DFT (PBEsol) predicts that Co₂FeNi₂Pd₃ (Pm) has an average volume per atom of 12 Å^3/atom.
vdW-DF2 gives wurtzite BP (P63mc) an average volume per atom of 13 Å^3/atom. Experimentally, BP (F-43m) has a volume of 11.68 Å³/atom (diffraction).
DFT (PBEsol) predicts that MgSe₂Zn (R3m) has an average volume per atom of 24 Å^3/atom.
DFT (PBEsol) predicts that K₃NaO₆Te₂ (P-3) has an average volume per atom of 18 Å^3/atom.
PBEsol+D3(BJ) gives MgNa₂SSe (I2₁2₁2₁) an average volume per atom of 25 Å^3/atom.
DFT (PBE) gives AlGaIn₂N₄ (Cm) an average volume per atom of 13 Å^3/atom.
PET-MAD-S 1.6 (machine-learned potential) predicts that GaHg (P2₁3) has an average volume per atom of 22 Å^3/atom.
MACE-MPA-0 (machine-learned potential) predicts that TiW₁₂Zr (Cmmm) has an average volume per atom of 16 Å^3/atom.